{"compound": "rocksalt PbTe", "space_group": "Fm-3m, cubic", "system": "(111) plane strained biaxially by +0.8%", "expt.": "unstrained PbTe (Fm-3m): volume 33.60 Å³/atom (diffraction)", "method": "GFN1-xTB (tight binding)", "volume [Å³/atom]": 30}
{"compound": "alpha-AlF3", "space_group": "R-3c", "expt.": "volume 10.90 Å³/atom (diffraction)", "method": "r²SCAN", "volume [Å³/atom]": 11}
{"compound": "SnSiGe2", "space_group": "Cm", "system": "-1% biaxial strain in the (100) plane", "method": "GFN1-xTB (tight binding)", "volume [Å³/atom]": 25}
{"compound": "Mg7 O8 Zn1", "space_group": "P2/m, monoclinic", "method": "r²SCAN", "volume [Å³/atom]": 9}